Calculated properties

FeTi2S4 (F-43m) by DFT-LDA -> N(E) within ~0.4 eV of E$_F$ 0.924 states/eV per atom, maximum site-projected spin moment 2.353 Bohr magnetons
face-centered cubic Ti by DFT-LDA -> volume 16 Å³ per atom; vs expt.: Ti (P63/mmc): volume 17.66 Å³/atom (diffraction)
Ir-Co-Ni compound IrCo$_5$Ni (Cmmm) by r²SCAN -> net spin moment 1.5 μB/atom
LiIn$_2$S$_3$I (Cm), same cell size and shape as LiIn$_2$Se$_3$I by rSCAN -> electron effective mass 0.31 mₑ